PET-OMat-S (machine-learned potential) gives tetragonal AsILaNa (space group P4/mmm, No. 123) a bulk modulus of 38 GPa.
PBE+D3(BJ) gives rhombohedral antimony trisulfide (space group R-3m, No. 166) a bulk modulus of 38 GPa. Experimentally, Sb2S3 (Pnma) has a bulk modulus of 27.2 GPa (300 K, synchrotron powder XRD).
PET-OMAD-S (machine-learned potential) predicts that tetragonal AlGa2N5Y2 (space group I-4m2, No. 119) has a bulk modulus of 148 GPa.
PET-MAD-S 1.6+D3(BJ) (machine-learned potential) gives monoclinic Mo4S3Se4Te (space group Cm, No. 8) a bulk modulus of 43 GPa.